DFT results

* C15 TiCo₂ [Fd3̄m], +1% biaxial strain in the (110) plane: DFT-PBEsol (remark: without LO-TO splitting) highest optical phonon frequency at Γ 383 cm-1
* Ca2Sc6O [Fm-3m]: DFT-r2SCAN (remark: without LO-TO splitting) highest optical phonon frequency at Γ 283 cm-1
* Ca2TiPbO6 [Fm-3m]: MACE-MPA-0 (machine-learned potential) (remark: without LO-TO splitting) highest optical phonon frequency at Γ 780 cm-1
* magnesium cadmium mercury selenide Mg₂Cd₂HgSe₅ [Imm2]: DFT-r2SCAN (remark: without LO-TO splitting) highest optical phonon frequency at Γ 291 cm-1
* zirconium titanium oxide Zr₃TiO [Pm3̄m]: DFT-HSE06 (remark: without LO-TO splitting) highest optical phonon frequency at Γ 499 cm-1
* intermetallic InCu₂Sn₄ [R3̄m], +2% biaxial strain in the (11-20) plane: DFT-PBEsol (remark: without LO-TO splitting) highest optical phonon frequency at Γ 155 cm-1
* MgCdHg3S5 [R3m]: DFT-r2SCAN (remark: without LO-TO splitting) highest optical phonon frequency at Γ 359 cm-1
* PbCdSnS3 [P3m1], +1.5% biaxial strain in the (0001) plane: HISS (remark: without LO-TO splitting) highest optical phonon frequency at Γ 253 cm-1
* Al3 As1 In1 Sb3 [Cm], +2% biaxial strain in the (001) plane: DFT-HSE06 (remark: without LO-TO splitting) highest optical phonon frequency at Γ 333 cm-1
* intermetallic BaMg₆Al₂ [P4/mmm]: PET-MAD-S 1.6 (machine-learned potential) (remark: without LO-TO splitting) highest optical phonon frequency at Γ 274 cm-1
* intermetallic NiAuPb₂ [P3̄m1], -3.6% biaxial strain in the (10-10) plane, other dimensions held: DFT-HSE06 (remark: without LO-TO splitting) highest optical phonon frequency at Γ 251 cm-1
* AuFe2Zn [P4/mmm]: DFT-HSE06 (remark: without LO-TO splitting) highest optical phonon frequency at Γ 235 cm-1
* hafnon (hafnium silicate), +2% biaxial strain in the (110) plane, other dimensions held: DFT-HSE06 (remark: without LO-TO splitting) highest optical phonon frequency at Γ 973 cm-1; vs measured: unstrained HfSiO4 (I41/amd): highest zone-centre phonon 1022 cm⁻¹ (powder, Raman spectroscopy)
* lutetium hafnium germanide LuHfGe₄ [Pm]: DFT-PBEsol (remark: doubtful: it relaxed to a cell whose proportions differ from the given one's by over 8%; without LO-TO splitting) highest optical phonon frequency at Γ 243 cm-1
* Bi2 Br1 Cl2 I3 [P1]: rVV10 (remark: without LO-TO splitting) highest optical phonon frequency at Γ 193 cm-1
* intermetallic Nb₃W₂Mo [P2/m]: DFT-HSE06 (remark: without LO-TO splitting) highest optical phonon frequency at Γ 246 cm-1
* CaF2-type nickel disilicide, +2.25% biaxial strain in the (110) plane: GFN1-xTB (tight binding) (remark: without LO-TO splitting) highest optical phonon frequency at Γ 206 cm-1
* strontium molybdenum fluoride SrMoF₆ [P312]: DFT-r2SCAN (remark: without LO-TO splitting) highest optical phonon frequency at Γ 615 cm-1
* 33R-silicon carbide, +3% biaxial strain in the (0001) plane, other dimensions held: DFT-PBEsol (remark: without LO-TO splitting) highest optical phonon frequency at Γ 907 cm-1; vs measured: unstrained SiC (3-layer polytype, F-43m): highest zone-centre phonon 795 cm⁻¹ (Raman)
* intermetallic CaGa₃Al [I4mm]: PET-OMAD-S (machine-learned potential) (remark: without LO-TO splitting) highest optical phonon frequency at Γ 339 cm-1
* intermetallic Mg₂CdSc₆Ga₃ [Cmmm]: DFT-PBEsol (remark: without LO-TO splitting) highest optical phonon frequency at Γ 281 cm-1
* SnGe [P3m1], at 1.5 GPa: PET-OMat-S (machine-learned potential) (remark: without LO-TO splitting) highest optical phonon frequency at Γ 232 cm-1
* Zr3VN4 [Pmm2]: SevenNet-0 (machine-learned potential) (remark: without LO-TO splitting) highest optical phonon frequency at Γ 620 cm-1
* tungsten hafnium silicide WHfSi₂ [P2₁/m]: PET-OMat-S (machine-learned potential) (remark: without LO-TO splitting) highest optical phonon frequency at Γ 441 cm-1